- Ge6 S2 Se3 Sn1 Te2 (Imm2, #44): HSE06 calculated energy band gap 0.3 eV
- Au1 Cu1 Pt1 Ti1 (I-4m2, #119), (100) surface, d_slab = 11.7 Å: PBEsol calculated energy band gap 0.0 eV
- scandium(III) sulfide (Sc2S3) (P-3m1, #164), two-dimensional crystal, 2-layer: rMS-RPBEl calculated energy band gap 2.2 eV [expt.: bulk Sc2S3 (Fddd): band gap 2.53 eV (powder, diffuse reflection spectroscopy)]
- hcp tin (P63/mmc, #194): HSE06 calculated energy band gap 0.0 eV [expt.: Sn (α (gray tin)): band gap 0.0 eV]
- Ga2PAs (Pmc21): evGW0@r2SCAN calculated energy band gap 1.8 eV [expt.: Ga2PAs (alloy, F-43m): band gap 2.0 eV (300 K)]
- Al1 Ba1 Bi1 O6 Pb1 (F-43m, #216): M06-SX calculated energy band gap 2.2 eV
- Sn3 Te4 Zn1 (P4/mmm, #123): HSE06 calculated energy band gap 0.0 eV
- P2 Pd1 W1 (P63/mmc, #194), (10-10) surface, d_slab = 11.8 Å: HSE06 calculated energy band gap 0.0 eV
- HfZrTiNi4P4 (Pm): r2SCAN calculated energy band gap 0.0 eV
- Bi1 Mg5 Rh6, (010) slab, approx. thickness: 13 Å, orientation: {110} (parent cubic basis), substitution: Cd for outermost Mg: PBEsol calculated energy band gap 0.0 eV
- Nb1 Rh1, (101) slab, approx. thickness 11 Å, Ta instead of the outermost Nb: HSEsol calculated energy band gap 0.0 eV
- Cd2Hg2ZnTe5 (I-4m2), (100) surface, 6.8 Å film: r2SCAN+D3(BJ)-ATM calculated energy band gap 1.2 eV
- β-PtO2 (Pnnm), (100) surface, 11.2 Å film: mTASK calculated energy band gap 0.0 eV [expt.: PtO2 (P-3m1): band gap 1.8 eV (nanostructure, quoted from Jin et al.)]
- Ag2 Ba1 Ga2 Mg2 (R-3m, #166): optB88-vdW calculated energy band gap 0.0 eV
- Cu3 Ga2 Sc1 (P63/mmc, #194), (10-10) surface, d_slab = 3.6 Å: HSE06 calculated energy band gap 0.0 eV
- Sn5CdTeSe5 (Cm): PBEsol calculated energy band gap 0.0 eV